- InCrS3 [R3c]: r²SCAN+rVV10 E_f -0.87 eV/atom
- Mo2SrP2 [I4/mmm, No. 139]: DFT-r2SCAN theoretical density 5.75 g/cc, energy above the lowest-energy combination of other phases 81 meV per atom, cohesive energy of the solid 4.69 eV/atom, electronic density of states at the Fermi level N(E_F) 0.53 per eV per atom
- VCrSi4 [F222]: DFT-r2SCAN mean atomic volume 12.1 A^3/atom
- FeTaSb [Pnma, No. 62]: DFT-r2SCAN theoretical density 11.68 g/cc, energy above the lowest-energy combination of other phases 347 meV per atom, cohesive energy of the solid 4.90 eV/atom, electronic density of states at the Fermi level N(E_F) 0.48 per eV per atom
- CaSnF5 [P-1]: r²SCAN+rVV10 mean atomic volume 13.7 A^3/atom
- LiBa2BO3F2 [Pmc21, No. 26]: DD-r²SCANH with spin-orbit coupling calculated electronic band gap 7.48 eV
- SrCd2P2 [P-3m1]: DFT-r2SCAN mean atomic volume 24.0 A^3/atom
- YCaB4C4 [P4/m, No. 83]: DFT-PBEsol mean atomic volume 10.2 A^3/atom
- CuHfSi2 [P4/nmm, No. 129]: DFT-PBEsol electrical resistivity at 300 K 19.6 μΩ cm
- ZrMoP [P-62m]: DFT-r2SCAN electrical resistivity at 300 K 53.1 μΩ cm
- Sn2AuNi [P63/mmc, No. 194]: phonons alone in r²SCAN, at 300 K electron mean free path λ at 300 K (r2SCAN) 11.0 nm
- SbAsF6 [Fdd2, No. 43]: DFT-PBEsol E_f -2.22 eV/atom
- In6HgK2 [P-3m1, No. 164]: DFT-r2SCAN mean atomic volume 29.2 A^3/atom
- Be2CuBTe4 [I-4, No. 82]: DFT-r2SCAN E_f -0.15 eV/atom
- Sn4P3 [R-3m, No. 166]: DFT-r2SCAN avg. screening shift (Sn 3d5/2) 0.24 eV
- MgGe2As2S2 [P-3m1]: a calculation of masses (PBEsol's bands fitted to HSE06's, without spin-orbit coupling) N_v*K* (electrons, HSE06) 8.3, electron density-of-states effective mass (HSE06) 1.29 mₑ, HSE06 electron effective mass along the lightest direction 0.26 mₑ, maximum eigenvalue of the electron effective mass tensor at the HSE06 level 0.56 mₑ, smallest HSE06 direct gap between the first and second conduction bands near the band edge 0.61 eV, assured HSE06 conduction-band complexity factor 8.3
- GaSiSe [R-3m, No. 166]: HSE06+D3 E_f -0.44 eV/atom
- Rb2CaCl4 [I4/mmm]: r²SCAN+rVV10 magnetic moment per atom 0.00 μB per atom
- CdInCl3 [R3m]: GW (G₀W₀@r²SCAN) calculated electronic band gap 3.75 eV
- SnCsICl2 [Pmc21, No. 26]: r²SCAN+rVV10 theoretical density 3.91 g/cc, cohesive energy of the solid 3.14 eV/atom
- Y2CaH4O2 [Imm2, No. 44]: DFT-r2SCAN calculated minimum vertical gap between the valence and conduction bands 2.98 eV
- AlMg2Na5F12 [R3, No. 146]: DFT-r2SCAN ε(0) 6.8
- PbMgLi2 [F-43m, No. 216]: DFT-PBEsol square-wire resistivity ρ (w = 8 nm, T = 300 K) 120.0 μΩ cm
- Bi2Se3 [Fddd]: r²SCAN+rVV10 mean atomic volume 30.7 A^3/atom [experiment: Bi2Se3 (R-3m): volume = 28.38 Å³/atom (diffraction)]